Calculated properties

At the PBE level, GeSi3 (space group P-4m2) (+3% biaxial strain in the (100) plane, other dimensions held) (remark: without LO-TO splitting) shows a highest Γ-point phonon frequency of 455 cm^-1. In the lab, Si0.75Ge0.25 (diamond-type random alloy, Fd-3m) shows a highest zone-centre phonon of 502 cm⁻¹ (film, 300 K, Raman scattering). At the PBEsol level, WVN (space group P4/nmm) shows a theoretical density of 12.62 g/cc, a mean nearest-neighbor separation of 2.093 Å, a unit-cell parameter a of 2.973 Å, a cell length c of 7.406 Å and an average first-shell bond length around the V site of 2.071 Å. According to MACE-MPA-0 (machine-learned potential), Zr2HfGeS8 (space group Pmm2) (remark: doubtful: it relaxed to a cell whose proportions differ from the given one's by over 8%) has a formation energy per atom of -1.1 eV per atom. At the EAM (force field) level, PtNi2Al3 (space group Fmm2) (-1.2% uniaxial strain along [100]) shows an average volume per atom of 14 Å³/atom. At the HSE06@PBE level, SnGeTe2 (space group P2_1/m) shows a calculated band-gap energy of 0.4 eV. According to PBE, iridium oxide (IrO2) (space group P4_2/mnm) has a unit-cell parameter a of 4.540 Å, a cell length c of 3.190 Å, a theoretical density of 11.32 g/cc and a mean nearest-neighbor separation of 1.981 Å. Measurements on it find a = 4.49, c = 3.14 Å (rutile) and a density of 11.7 g/cm³ (tetragonal, 298 K). At the PBE+D3(BJ) level, bismuth selenide (Bi2Se3) (space group Pnma) ((100) in-plane biaxial strain of +2%) shows a m_e* of 0.36 m0. In the lab, unstrained Bi2Se3 (trigonal, R-3m) shows an electron mass of 0.15 m_e (density-of-states). At the rev-vdW-DF2 level, ScB2N3 (space group C2/m) shows an average volume per atom of 11 Å³/atom. At the LDA level, NiCu5 (space group C2/m) (-1% biaxial strain in the (001) plane) shows an average volume per atom of 11 Å³/atom. According to r²SCAN, Pd3As (space group I-4) ((001) in-plane biaxial strain of +2%) has a D(E) averaged from about 0.4 eV below to about 0.4 eV above E_F of 0.418 states/eV per atom, an energy difference ΔE with respect to the unstrained lattice of 4.136 meV atom⁻¹ and an average in-plane normal stress (+ tensile, − compressive) of 2.220 GPa. According to PBE, PbCuZr (space group P6_3/mmc) ((0001) in-plane biaxial strain of -1.2%) has a unit-cell parameter a of 4.535 Å, a cell length c of 6.580 Å, a theoretical density of 10.26 g/cc, a mean nearest-neighbor separation of 2.776 Å, a shortest center-to-vertex distance in the Cu coordination polyhedron of 2.618 Å and a longest Cu–X distance (X = first-shell neighbor) of 2.618 Å. According to MS2, a freestanding sheet of ReWS2Se2 (remark: doubtful) has an electron work function of 4.3 eV. At the PBEsol level, Ga3In2P5 (space group R3m) (under 4 GPa) shows a lowest ω_opt(Γ) (< 0 if imaginary) of 38.83 cm^-1. According to PBEsol, AgInSn2 (space group P-6m2) has an average volume per atom of 25 Å³/atom. At the BLYP level, Y2NAs (space group P3m1) shows a calculated minimum vertical band gap of 1.625 eV. At the B3LYP level, LuYLa2O6 (space group P3m1) (-2.25% (0001) biaxial strain, out-of-plane dimension fixed) shows a calculated band-gap energy of 6.1 eV. At the LDA level, K2InGaSe4 (space group I-42m) shows a formation energy per atom of -0.9 eV per atom. At the PBE level, Al3GaSc2N6 (space group Cm) ((100) in-plane biaxial strain of -1%) shows a unit-cell parameter a of 9.541 Å, a b-axis lattice constant of 4.285 Å, a cell length c of 5.954 Å, a theoretical density of 4.649 g/cc, a mean nearest-neighbor separation of 2.059 Å and a shortest center-to-vertex distance in the Al coordination polyhedron of 1.995 Å. According to PBE, Sn2GeSiO8 (space group Cmmm) has a bulk modulus of 204 GPa. At the PBEsol level, Al4PAs3 (space group P-43m) (+2% axial strain in the [001] direction) shows a theoretical density of 3.366 g/cc, a mean nearest-neighbor separation of 2.421 Å, a shortest center-to-vertex distance in the Al coordination polyhedron of 2.399 Å, a longest Al–X distance (X = first-shell neighbor) of 2.457 Å and an average transverse strain of -0.655 %. According to WC, L12-ordered PtFe3 has a net magnetization of 2.2 Bohr magnetons per atom. Measurements on PtFe3 (Pm-3m) find a saturation moment per atom of 2.2 μB (Cu3Au (L1_2) type, ordered, extrapolated to 0 K, magnetization). According to PET-OMat-S (machine-learned potential), calcite CaCO3 (space group R-3c) has an average volume per atom of 13 Å³/atom. In the lab, it shows a volume of 12.22 Å³/atom (diffraction). At the PBE+U level, CrIr2O6 (space group P4_2/mnm) shows a formation energy per atom of -1.6 eV per atom. At the PET-OMat-S+D3(BJ) (machine-learned potential) level, α-MgCl2 (space group R-3m) (+3% biaxial strain in the (0001) plane) shows an average volume per atom of 23 Å³/atom. In the lab, unstrained MgCl2 (R-3m) shows a volume of 21.88 Å³/atom (diffraction). According to PBEsol, AgCuAl2 (space group P4mm) (-3% uniaxial strain along [100]) has a cell length c of 7.701 Å, a theoretical density of 6.350 g/cc, a mean nearest-neighbor separation of 2.636 Å, a shortest center-to-vertex distance in the Ag coordination polyhedron of 2.717 Å, a longest Ag–X distance (X = first-shell neighbor) of 2.818 Å and an average transverse strain of 1.116 %. According to AM05, Al3Cu (space group R-3m) has a D(E) averaged from about 0.2 eV below to about 0.2 eV above E_F of 0.413 states/eV per atom and an average band velocity magnitude at E_F of 9.208 10⁵ m/s. At the PBEsol level, Pb2ZrHfO6 (space group P4mm) (on the lattice of Pb2ZrTiO6) shows a mean nearest-neighbor separation of 2.097 Å and a mean distance between the hafnium site and the 5 closest atoms of 2.009 Å. According to LDA, In4GaP5 (space group Cm) (-3% biaxial strain in the (010) plane) has a unit-cell parameter a of 13.06 Å, a b-axis lattice constant of 4.154 Å, a cell length c of 9.656 Å, a theoretical density of 4.976 g/cc, a mean nearest-neighbor separation of 2.417 Å and a shortest center-to-vertex distance in the In coordination polyhedron of 2.476 Å. According to LDA, InBNAs (space group R3m) has a D(E) averaged from about 0.2 eV below to about 0.2 eV above E_F of 0.039 states/eV per atom. According to PBEsol, AlGa2Sb3 (space group I-4m2) has a unit-cell parameter a of 4.345 Å, a cell length c of 18.34 Å, a theoretical density of 5.102 g/cc and a mean nearest-neighbor separation of 2.653 Å. At the PBE level, rock-salt barium oxide (space group Fm-3m) (remark: doubtful) shows an ε(0) of 115. In the lab, BaO (Fm-3m) shows a static permittivity of 34 (rocksalt). At the PBEsol level, CSi3 (space group P2_1/m) shows an average volume per atom of 15 Å³/atom.